DFT results

PET-OMat-S (machine-learned potential) run on CaInGe (P6_3/mmc), neutral Ca_In center, 36-atom cell, from the pure elements finished: formation energy = 0.43 eV
BEEF-vdW run on ScAu2Zn (Fm-3m), Nb substituting for Sc, 12.5% Nb finished: density of states within about 0.4 eV of the Fermi level = 0.522 states/eV per atom
LDA run on BiTeCl (P6_3mc) finished: mean electron effective mass = 0.20 m_e; vs experiment: BiTeCl (P63mc): electron mass = 0.2 m_e (doped, in the basal plane, Shubnikov-de Haas oscillations)
HSE run on WMo2Se2Te4 (P-6m2), As substituting for Te (site 2 of 2), 1 in 16 (remark: doubtful: a hybrid seldom loses a moment, so this one has probably kept a false state from its start) finished: calculated widest gap near the Fermi level = 0.717 eV, calculated gap between filled and empty levels = 0.000 eV, net spin moment of the cell = 0.000 μB, largest spin moment on one atom = 0.000 μB